Compound; Symmetry; expt.; Method; Remark; Volume per atom [Å³ per atom]
Se3 Te1 W2; Pm, no. 6; -; rev-vdW-DF2; -; 23
Al2 O7 Si2; C2/m, no. 12; -; LDA; -; 10
Ca1 Ga1 Ge1 Pd2; P4/nmm, no. 129; -; PET-OMAD-S (machine-learned potential); -; 18
Pt2 Se8 Sn1 Ti1; Cm, no. 8; -; HSE06+D3; -; 24
Cu3 Ti2; I4/mmm, no. 139; volume 13.77 Å³/atom (diffraction); r2SCAN; -; 14
Fr5BrClI3; Cm; -; HSE06; -; 57
Ni2 Si2 Yb1; I4/mmm, no. 139; -; r2SCAN; -; 15
K1 Li1 O2 Zn1; C2/m, no. 12; -; HSE06; -; 13
MgV4GaC2; P-6m2; -; r2SCAN+D3(BJ)-ATM; -; 12
Ag2 Se1 Si1 Sr1 Te3; P1, no. 1; -; HSE06; -; 30
Bi1 Y1 Zr1; I4/mmm, no. 139; -; r2SCAN; -; 27
Rb2Li2SeTe; P4mm; -; LDA; -; 27
Al2 Co3 Ga2; R-3m, no. 166; -; SOGGA; -; 13
SrPb2F6; Immm; -; r2SCAN; -; 17
Mg2Sc2Ag3; R-3m; -; PET-OMat-S (machine-learned potential); -; 21
antimony phosphide (SbP); P-1, no. 2; -; rVV10; -; 27
C3 La5 Se3 Y1; Cm, no. 8; -; r2SCAN; -; 24
La4N2SSe2; C2/m; -; r2SCAN; -; 25
O8 Si3 Ti1; Immm, no. 71; -; PBEsol; -; 9
Co1 Pt4; R-3m, no. 166; -; PBEsol; -; 14
Fe2 Ru2 V3; R-3m, no. 166; -; r2SCAN; doubtful; 13
CoPt2; I41/amd; -; PBEsol; -; 14
Cu2InSn; Pmmn; -; SevenNet-l3i5 (machine-learned potential); -; 19
Ag3 Nb1 Pd1 Pt1; Pm, no. 6; -; r2SCAN; -; 16